Simulation summary

We ran HSE06 on Cs₂LiInCl₆ (space group R3̄m) and found that its high-frequency dielectric constant is 2.88, its refractive index n is 1.70, its optical anisotropy Δn is 0.006, its R (below Eg) is 0.067 and its electronic polarizability volume is 25.1 Å³ per formula unit.
When Mg₂(AsO₄)F (space group Cc) is calculated with r2SCAN, the high-frequency dielectric constant is 2.65, the ε_ionic is 4.24, the refractive index n is 1.63, the optical anisotropy Δn is 0.027, the R (below Eg) is 0.057 and the electronic polarizability volume is 7.90 Å³ per formula unit.
When YBi₂O₄Br (space group P4/mmm) is calculated with HSE06, the high-frequency dielectric constant is 5.12, the refractive index n is 2.26, the optical anisotropy Δn is 0.161, the R (below Eg) is 0.150 and the electronic polarizability volume is 19.2 Å³ per formula unit.
We ran r2SCAN and r2SCAN+rVV10 on GePO₃F (space group P2₁/c) and found that its high-frequency dielectric constant is 2.81, its ε_ionic is 3.25, its refractive index n is 1.68, its optical anisotropy Δn is 0.076, its R (below Eg) is 0.064 and its electronic polarizability volume is 7.59 Å³ per formula unit.
When RbAlF₄ (space group P4/mmm) is calculated with r2SCAN, the high-frequency dielectric constant is 2.00, the ε_ionic is 4.62, the refractive index n is 1.41, the optical anisotropy Δn is 0.012, the R (below Eg) is 0.029 and the electronic polarizability volume is 5.00 Å³ per formula unit.
When Ta₂Ir₂GaSb (space group I4̄2d) is calculated with r2SCAN, the high-frequency dielectric constant is 16.9, the ε_ionic is 8.05, the refractive index n is 4.11, the optical anisotropy Δn is 0.011, the R (below Eg) is 0.370 and the electronic polarizability volume is 22.8 Å³ per formula unit.
When Ag₂MgZr₂F₁₄ (space group C2/m) is calculated with r2SCAN and HSE06, the high-frequency dielectric constant is 2.56, the ε_ionic is 5.32, the refractive index n is 1.60, the optical anisotropy Δn is 0.211, the R (below Eg) is 0.053 and the electronic polarizability volume is 22.2 Å³ per formula unit.
We ran HSE06 on Sr₄CoSbO₈ (space group Cmmm) and found that its high-frequency dielectric constant is 3.85, its refractive index n is 1.96, its optical anisotropy Δn is 0.108, its R (below Eg) is 0.106 and its electronic polarizability volume is 22.9 Å³ per formula unit.
We ran r2SCAN and r2SCAN+rVV10 on HfTiS₄ (space group C2/m) and found that its high-frequency dielectric constant is 10.8, its ε_ionic is 193, its refractive index n is 3.29, its optical anisotropy Δn is 1.163, its R (below Eg) is 0.285 and its electronic polarizability volume is 22.9 Å³ per formula unit.
We ran HSE06 on BaLaCuSe₃ (space group Cmcm) and found that its high-frequency dielectric constant is 6.22, its refractive index n is 2.49, its optical anisotropy Δn is 0.153, its R (below Eg) is 0.183 and its electronic polarizability volume is 25.0 Å³ per formula unit.
We ran HSE06 on ZnBe₃Te₄ (space group P4̄3m) and found that its high-frequency dielectric constant is 6.93, its refractive index n is 2.63, its optical anisotropy Δn is 0.000, its R (below Eg) is 0.202 and its electronic polarizability volume is 30.6 Å³ per formula unit.
We ran HSE06 on cubic CsCdCl3 (space group Pm-3m) and found that its high-frequency dielectric constant is 3.13, its refractive index n is 1.77, its optical anisotropy Δn is 0.000, its R (below Eg) is 0.077 and its electronic polarizability volume is 14.1 Å³ per formula unit. As measured, CsCdCl3 (P63/mmc) has a refractive index of 1.75 (at 589 nm, along c, grain immersion in white light).
When Sr₄FeSbO₈ (space group Cmmm) is calculated with HSE06, the high-frequency dielectric constant is 3.78, the refractive index n is 1.94, the optical anisotropy Δn is 0.031, the R (below Eg) is 0.103 and the electronic polarizability volume is 22.7 Å³ per formula unit.
We ran PBEsol+U on Sr₂Ir₃O₈ (space group C2/m) and found that its high-frequency dielectric constant is 10.2, its ε_ionic is 4.57, its refractive index n is 3.20, its optical anisotropy Δn is 1.628, its R (below Eg) is 0.274 and its electronic polarizability volume is 32.4 Å³ per formula unit.
We ran r2SCAN and r2SCAN+rVV10 on HfS₂ (space group P6₃/mmc) (remark: has imaginary modes) and found that its high-frequency dielectric constant is 6.67, its ε_ionic is 16.1, its refractive index n is 2.58, its optical anisotropy Δn is 0.838, its R (below Eg) is 0.195 and its electronic polarizability volume is 11.5 Å³ per formula unit. Measurements on HfS2 (P-3m1) find an electronic permittivity of 6.2 (in the basal plane, infrared reflectivity) and a refractive index of 2.49.
When Ba₂In₂O₅ (space group C2/m) is calculated with r2SCAN, the high-frequency dielectric constant is 4.08, the ε_ionic is 11.0, the refractive index n is 2.02, the optical anisotropy Δn is 0.103, the R (below Eg) is 0.114 and the electronic polarizability volume is 18.7 Å³ per formula unit.